DFT results

Compound; Symmetry; System; observed; Method; Result
defect chalcopyrite HgAl2Se4; I-4; -; "a = 5.71 Å; HgAl2Se4 (spinel, Fd-3m): density 6.06 g/cm³ (metastable high-pressure phase, X-ray density)"; DFT-PBEsol; "density 5.339 g/cm³; mean distance to the nearest neighbour 2.444 Å; lattice constant a 5.737 Å; lattice constant c 10.78 Å; mean distance from the Se site to its 3 nearest neighbours 2.492 Å"
trigonal Ag1 Ti1; P-3m1; -; -; DFT-PBEsol; "density 7.740 g/cm³; mean distance to the nearest neighbour 2.803 Å; lattice constant a 2.891 Å; lattice constant c 9.234 Å; mean distance from the Ag site to its 12 nearest neighbours 2.893 Å"
cubic Br3 H1 K4; Pm-3m; -; -; DFT-PBEsol; "density 2.462 g/cm³; mean distance to the nearest neighbour 3.223 Å; lattice constant a 6.446 Å; mean distance from Br to its 6 nearest neighbours 3.223 Å; mean distance from H to its 6 nearest neighbours 3.223 Å"
trigonal Cd1 S1 Se1 Zn1; P3m1; -; -; DFT-PBEsol; "density 5.104 g/cm³; mean distance to the nearest neighbour 2.441 Å; lattice constant a 4.015 Å; lattice constant c 6.729 Å; mean distance from the Zn site to its 4 nearest neighbours 2.416 Å"
zincblende CdS; -; -3.6% biaxial strain in the (001) plane; unstrained CdS (sphalerite, F-43m): density 4.826 g/cm³; DFT-PBEsol; "density 4.949 g/cm³; mean distance to the nearest neighbour 2.510 Å; shortest distance from S to its first shell of neighbours 2.510 Å; longest distance from S to its first shell of neighbours 2.510 Å; strain normal to the (001) plane 5.052 %"
orthorhombic Mo2 Ta1 Ti1; Cmm2; -; -; DFT-PBEsol; "density 10.90 g/cm³; mean distance to the nearest neighbour 2.684 Å; lattice constant a 3.172 Å; lattice constant b 4.554 Å; lattice constant c 8.872 Å; mean distance from the Ti site to its 14 nearest neighbours 2.947 Å"
tetragonal Hf1 N3 Sn1 Ti1; I4mm; -; -; DFT-r2SCAN; "density 9.152 g/cm³; mean distance to the nearest neighbour 2.205 Å; lattice constant a 3.151 Å; lattice constant c 14.15 Å; mean distance from the Sn site to its 6 nearest neighbours 2.273 Å"
Zr3InN4; Pm-3m; -; -; DFT-PBEsol; "density 7.616 g/cm³; mean distance to the nearest neighbour 2.297 Å; lattice constant a 4.593 Å; mean distance from Zr to its 6 nearest neighbours 2.297 Å; mean distance from In to its 6 nearest neighbours 2.297 Å"
rocksalt BaTe; Fm-3m; -; density 5.13 g/cm³ (298 K), a = 6.99 Å (rock-salt, 298 K); DFT-PBEsol; "density 5.225 g/cm³; mean distance to the nearest neighbour 3.479 Å; lattice constant a 6.957 Å; mean distance from the Ba site to its 6 nearest neighbours 3.479 Å"
ScPd2Ga; Fm-3m; -; a = 6.346 Å (diffraction); DFT-PBEsol; "density 8.711 g/cm³; mean distance to the nearest neighbour 2.727 Å; lattice constant a 6.297 Å; mean distance from the Pd site to its 8 nearest neighbours 2.727 Å"
monoclinic YNbO4; -; -; density 5.57 g/cm³ (β-fergusonite, calculated from cell), a = 7.645, b = 10.999, c = 5.317 Å (structure refinement by Weitzel & Schröcke, on the paper's own axes); DFT-PBEsol; "density 5.638 g/cm³; mean distance to the nearest neighbour 1.952 Å; lattice constant a 6.993 Å; lattice constant b 10.90 Å; lattice constant c 5.054 Å; β of the conventional cell 131.3 °"
hexagonal N3 Ta2 V1; P-6m2; -; -; DFT-PBEsol; "density 12.66 g/cm³; mean distance to the nearest neighbour 2.150 Å; lattice constant a 2.870 Å; lattice constant c 8.361 Å; mean distance from the Ta site to its 6 nearest neighbours 2.197 Å"
HfTa3C4; Pm-3m; -; -; DFT-PBEsol; "density 14.24 g/cm³; mean distance to the nearest neighbour 2.238 Å; lattice constant a 4.477 Å; mean distance from Ta to its 6 nearest neighbours 2.238 Å; mean distance from Hf to its 6 nearest neighbours 2.238 Å"
cubic Au1 Na2 Sn1; F-43m; -; -; DFT-PBEsol; "density 7.157 g/cm³; mean distance to the nearest neighbour 3.009 Å; lattice constant a 6.950 Å; mean distance from the Na site to its 8 nearest neighbours 3.009 Å"
cubic Ta; Im-3m; +3% biaxial strain in the (001) plane; unstrained Ta (cubic, Im-3m): density 16.6 g/cm³; DFT-PBEsol; "density 16.64 g/cm³; mean distance to the nearest neighbour 2.866 Å; shortest distance from Ta to its first shell of neighbours 2.866 Å; longest distance from Ta to its first shell of neighbours 2.866 Å; strain normal to the (001) plane -3.706 %"
tetragonal B1 In1 N2; P-4m2; -; -; DFT-PBEsol; "density 6.459 g/cm³; mean distance to the nearest neighbour 1.775 Å; lattice constant a 2.916 Å; lattice constant c 4.644 Å; mean distance from the B site to its 4 nearest neighbours 1.664 Å"
orthorhombic Cl2 Sr1; Pnnm; -; Cl2 Sr1 (fluorite, Fm-3m): density 3.052 g/cm³ (300 K, X-ray density); DFT-PBEsol; "density 2.700 g/cm³; mean distance to the nearest neighbour 2.868 Å; lattice constant a 6.613 Å; lattice constant c 4.436 Å; mean distance from the Sr site to its 6 nearest neighbours 2.871 Å"
3C-SiC; -; +2% uniaxial strain along [001]; unstrained SiC (β, F-43m): density 3.16 g/cm³; DFT-PBEsol; "density 3.190 g/cm³; mean distance to the nearest neighbour 1.893 Å; shortest distance from Si to its first shell of neighbours 1.893 Å; longest distance from Si to its first shell of neighbours 1.893 Å; mean transverse strain -0.495 %"
half-Heusler NbRuSb; F-43m; -; a = 6.137 Å (experimental value quoted from Evers et al.); DFT-PBEsol; "density 9.141 g/cm³; mean distance to the nearest neighbour 2.651 Å; lattice constant a 6.122 Å; mean distance from the Ru site to its 8 nearest neighbours 2.651 Å"
cubic Cu2 Ga1 Ta1; Fm-3m; -; -; DFT-PBEsol; "density 11.46 g/cm³; mean distance to the nearest neighbour 2.609 Å; lattice constant a 6.026 Å; mean distance from the Cu site to its 8 nearest neighbours 2.609 Å"
luzonite Cu3AsS4; -; -; density 4.38 g/cm³ (luzonite), a = 5.29, c = 10.465 Å (famatinite); DFT-PBEsol; "density 4.598 g/cm³; mean distance to the nearest neighbour 2.253 Å; lattice constant a 5.227 Å; lattice constant c 10.41 Å; mean distance from the As site to its 4 nearest neighbours 2.286 Å"
cubic Au1 Cd2 Sn1; F-43m; -; -; DFT-PBEsol; "density 10.49 g/cm³; mean distance to the nearest neighbour 3.029 Å; lattice constant a 6.994 Å; mean distance from the Cd site to its 8 nearest neighbours 3.029 Å"
tetragonal Cu1 Rh1; P4/mmm; -; -; DFT-PBEsol; "density 10.96 g/cm³; mean distance to the nearest neighbour 2.605 Å; mean distance from Rh to its 12 nearest neighbours 2.613 Å; mean distance from Cu to its 12 nearest neighbours 2.613 Å"
tetragonal B1 In1 P2; P-4m2; -; -; DFT-PBEsol; "density 4.450 g/cm³; mean distance to the nearest neighbour 2.165 Å; mean distance from In to its 4 nearest neighbours 2.480 Å; mean distance from B to its 4 nearest neighbours 2.060 Å"